Computed values

formula	space group	system	method	remark	volume [Å³ per atom]	expt.
Al₃Cu₂Pt₃Ir	Pmm2	-	DFT-PBEsol	-	16	-
Co₂Fe₃Mn₂	Cm	-	DFT-r2SCAN	doubtful	12	-
ScTlO₂	Ima2	-	DFT-r2SCAN	-	18	-
PbZn4S3Se2	R3m	-	MACE-MPA-0 (machine-learned potential)	-	24	-
C₂₆H₁₂Br₄GaS₁₄	P2₁/m	-0.8% biaxial strain in the (001) plane	r2SCAN+D3(BJ)	-	16	unstrained C26H12Br4GaS14 (P21/m): volume 16.26 Å³/atom (298 K, diffraction)
Al₂Au₂C₃	R3m	at 3 GPa	PET-OMat-S (machine-learned potential)	-	13	-
Al₅Co₄Pt	P4/m	-	EAM (force field)	doubtful: it relaxed to a cell whose proportions differ from the given one's by over 8%	14	-
β-cristobalite SiO₂	I-42d	+2.4% biaxial strain in the (100) plane	SCAN+rVV10	-	15	unstrained SiO2 (P3221): volume 13.03 Å³/atom (diffraction)
Al₁₂MoNb₂	Cm	+1% uniaxial strain along [010]	PET-OMat-S (machine-learned potential)	-	17	-
ordered Zr₀.₂Ti₀.₈Se₂	P-3m1	at 4 GPa	rVV10	-	21	-
Sn₃WS₄Se₄	R3m	-	SevenNet-l3i5 (machine-learned potential)	-	26	-
TaNb2BiO10	Cm	at 8 GPa	DFT-PBEsol	-	13	-
CuInBaS₃	Cmcm	-	DFT-PBEsol	-	21	-
TiB	Pnma	+1.2% biaxial strain in the (010) plane	CHGNet 0.3.0 (machine-learned potential)	-	11	unstrained TiB (Pnma): volume 10.67 Å³/atom (diffraction)
AgIn8	I4/mmm	at 2 GPa	PET-OMAD-S (machine-learned potential)	-	23	-
ordered In₀.₂₅Al₀.₇₅P	Amm2	+1% biaxial strain in the (100) plane	WC	-	22	-
Cd₄SeSTe₂	Aem2	-	PET-MAD-S 1.6+D3(BJ) (machine-learned potential)	-	30	-
ZrRhAl5	P4/mmm	-	DFT-r2SCAN	-	17	-
InNiPdMg	F-43m	-	DFT-PBEsol	-	15	-
PbNi₉Fe₂	P4/mmm	-	MACE-MPA-0 (machine-learned potential)	-	12	-
Ir₄Fe₁₁Mn	Pm-3m	+1.6% biaxial strain in the (001) plane	DFT-r2SCAN	-	13	-
Ca2PN3	Cmce	-	DFT-PBEsol	-	12	-
Re3S4Te2	P3m1	-	r2SCAN+D3(BJ)	-	21	-
MoLi₂S₄	Fd-3m	-	PET-OMAD-S (machine-learned potential)	-	19	-